DFT results

PET-OMat-S (machine-learned potential) gives WCoNi2Si8 in P4mm, tetragonal a mean atomic volume of 13.8 Å³ per atom.
GGA-PBE gives L11 PtPd in R-3m a calculated density of 16.24 g cm⁻³, a mean nearest-neighbour (NN) spacing of 2.789 Å, a length of lattice vector a of 2.789 Å, a c lattice constant of 13.72 Å and a mean Pt-site bond distance (CN = 12) of 2.793 Å.
HSE06@PBE gives Ge2SiN4 in I-42d, tetragonal (-0.75% (100) biaxial strain) a theoretical minimum direct energy gap of 4.274 eV.
PBE+D3(BJ) gives P4O4SeTe in C2/m, monoclinic an average distance from the P site to its first coordination shell of 2.402 Å.
PET-OMat-S+D3(BJ) (machine-learned potential) gives Hg3SeTe2 in P3m1, trigonal a bulk modulus B0 of 41 GPa.
GGA-PBEsol gives YTe in P-6m2 (+2.25% biaxial strain in the (0001) plane) a mean atomic volume of 29.2 Å³ per atom. In the lab, unstrained YTe (Fm-3m) shows a volume of 28.30 Å³/atom (diffraction).
GGA-PBEsol gives Pb3Bi2 in P-3m1, trigonal a lowest Γ-point phonon frequency excluding acoustic modes (imaginary reported as negative) of 35.54 1/cm.
GFN1-xTB (tight binding) gives Co3NiSi8 in Cmmm, orthorhombic a mean atomic volume of 13.9 Å³ per atom.